Formula; Symmetry; System; Theory; Result; measured
Zn3S2Se; Imm2, orthorhombic; -; LDA; theoretical minimum direct band gap 1.757 eV; -
AuLaSrSTe2; Cmcm, orthorhombic; -; LMBJ; theoretical minimum direct band gap 1.296 eV; -
Cs3Cd2Cl7; I4/mmm; -; HSE06; theoretical minimum direct band gap 4.265 eV; -
ZrSi4C5; P3m1, trigonal; in the unit cell of TiSi4C5; GFN1-xTB (tight binding); theoretical minimum direct band gap 1.187 eV; -
SnCa2S3; P-3m1, trigonal; -; M11; theoretical minimum direct band gap 6.413 eV; -
CuScSSe; P3m1, trigonal; in the unit cell of LuCuSSe; rSCAN; theoretical minimum direct band gap 1.443 eV; -
β-Y2Si2O7; C2/m, monoclinic; -; DD-r2SCANH; theoretical minimum direct band gap 8.315 eV; -
Mo3WSe8; P-6m2, hexagonal; [11-20] axis strained uniaxially by -1.5%; r2SCAN+rVV10; theoretical minimum direct band gap 1.436 eV; -
MoWSe4; R3m, rhombohedral; -; LDA; theoretical minimum direct band gap 1.428 eV; MoWSe4 (alloy, P63/mmc): smallest direct gap = 1.6 eV (80 K, reflectance)
ZnBe2MgS4; P-42m, tetragonal; +1% (001) biaxial strain; HSE06; "theoretical minimum direct band gap 4.217 eV; strain energy 1.226 meV atom⁻¹; average in-plane stress (tensile positive) 1.103 GPa"; -
SnSi5; I-4m2, tetragonal; [001] axis strained uniaxially by -1.5%; HSE06; theoretical minimum direct band gap 0.821 eV; -
Hg3NCl3; Pm; -; HSE06; theoretical minimum direct band gap 1.687 eV; -
Li2GeSe3; Imm2, orthorhombic; -; LDA; theoretical minimum direct band gap 0.633 eV; -
HgCaSe2; R-3m, rhombohedral; -; PBEsol; theoretical minimum direct band gap 0.862 eV; -
2H-CuScO2; -; pressure: 5 GPa; WC; theoretical minimum direct band gap 2.295 eV; CuScO2 (3-layer polytype, R-3m) at ambient pressure: optical gap = 3.88 eV (powder, UV-vis absorption spectra)
Nb2NaRbO6; Pm, monoclinic; in the unit cell of KNaNb2O6; TPSSh; theoretical minimum direct band gap 3.279 eV; -
Au2AgPSe4; I222, orthorhombic; pressure: 1.5 GPa; HSE06; theoretical minimum direct band gap 1.606 eV; -
NaCsPH; P3m1, trigonal; pressure: 2 GPa; optB88-vdW; theoretical minimum direct band gap 1.673 eV; -
HgZn3Se2Te2; P3m1; -1.5% uniaxial strain along [11-20]; TPSSh; theoretical minimum direct band gap 0.350 eV; -
CdSnO3; R-3c; -; DD-r2SCANH; theoretical minimum direct band gap 3.414 eV; CdSnO3 (Pnma): band gap = 3.0 eV (powder)
In2AgAsSe2; I-4m2, tetragonal; -; HSE06; theoretical minimum direct band gap 0.572 eV; -
BaCO3; R3m, rhombohedral; -1% (0001) biaxial strain; HSEsol; "theoretical minimum direct band gap 6.434 eV; strain energy 1.086 meV atom⁻¹; average in-plane stress (tensile positive) -1.108 GPa"; -
CaAlGaSe4; Ama2; -; HSE06; theoretical minimum direct band gap 3.415 eV; -
MgCd3S2Te2; Pm; on the lattice of MgZn3S2Te2; HISS+SOC; theoretical minimum direct band gap 2.172 eV; -